Computed values

According to r²SCAN+U, tetragonal BiLaO3 (P4/nmm, no. 129) has a theoretical density of 7.55 g/cm3 and an energy relative to competing phases of 58 meV/atom.

At the r²SCAN+U level, MoO(AsO4) (Pnma) shows a theoretical density of 4.26 g/cm3 and an energy relative to competing phases of 11 meV/atom.

According to HSEsol, Sr2ScGaO5 (Ima2) has a volume of 14 Å^3/atom.

According to HSE06, alpha-zinc orthovanadate has a calculated band gap of 4.3 eV. In the lab, it shows a band gap of 2.96 eV (powder, UV-vis absorption edge with integrating sphere).

At the r²SCAN+rVV10 level, the monoclinic TiPtS4(100) surface (P2/m, no. 10) shows a surface energy per unit area of 0.1 J/m^2.

According to r2SCAN, geikielite (magnesium titanate) has a formation energy of -3.2 eV/atom. In the lab, it shows a formation enthalpy of -1570 kJ/mol (298 K, Kubaschewski's thermochemical tables).

At the r2SCAN level, monoclinic SnAuPt4PdNi34Ge38B (Cm, no. 8) shows a shear modulus of 65 GPa and a Young's modulus of 170 GPa.

At the HSE06 level, orthorhombic AgCuSe (copper silver selenide) (Cmcm, no. 63) shows a calculated band gap of 0.7 eV.

At the r2SCAN level, tetragonal CuCo3Lu2B4 (P-4m2, no. 115) shows a net magnetic moment μ of 0.0 Bohr magnetons per atom.

At the r2SCAN level, hexagonal Ti5BSb3 (P63/mcm, no. 193) shows a net magnetic moment μ of 0.0 Bohr magnetons per atom.

According to r2SCAN, hexagonal Ru2Mo (P63/mmc, no. 194) has a bulk elastic modulus of 308 GPa.

At the HSE06 level, orthorhombic LiSbS2 (Pnma, no. 62) shows a calculated lowest direct bandgap of 2.40 eV.

According to r2SCAN, trigonal AlCuLi (P-3m1, no. 164) has a calculated band gap of 0.0 eV.

At the r2SCAN level, cubic Sn2Pd (Fm-3m, no. 225) shows a net magnetic moment μ of 0.0 Bohr magnetons per atom.

According to r2SCAN, monoclinic Hf3AlLaSr5Ge2O18 (C2, no. 5) has a net magnetic moment μ of 0.0 Bohr magnetons per atom.

At the r²SCAN+rVV10 level, monoclinic In2La4Se7 (P21/m, no. 11) shows a net magnetic moment μ of 0.0 Bohr magnetons per atom.

At the r²SCAN+rVV10 level, monoclinic AlSc2Sb3O12 (P21/c, no. 14) shows a shear modulus of 109 GPa and a Young's modulus of 278 GPa.

According to r2SCAN, tetragonal Pt2Rh2Ni (I4/mmm, no. 139) has a bulk elastic modulus of 257 GPa.

At the HSE06 level, orthorhombic In3Cd3As2PSe3 (Pmm2, no. 25) shows a calculated lowest direct bandgap of 0.88 eV and a calculated fundamental gap including spin–orbit effects of 0.83 eV.

At the r2SCAN level, In2HfN2 (P-3m1) shows a bulk elastic modulus of 50 GPa.

At the r2SCAN level, Be2GaPN4 (Pnma) shows a formation energy of -1.0 eV/atom.

At the r2SCAN level, tetragonal Pt5IrGe3 (I-4m2, no. 119) shows a net magnetic moment μ of 0.0 Bohr magnetons per atom.

According to PBEsol, the hexagonal CoZrSi(20-21) surface (P-62m, no. 189) (spin polarisation off) has a surface energy per unit area of 2.3 J/m^2.

According to r2SCAN, monoclinic Nb6Zr6AlN15 (C2/m, no. 12) has a calculated band gap of 0.0 eV.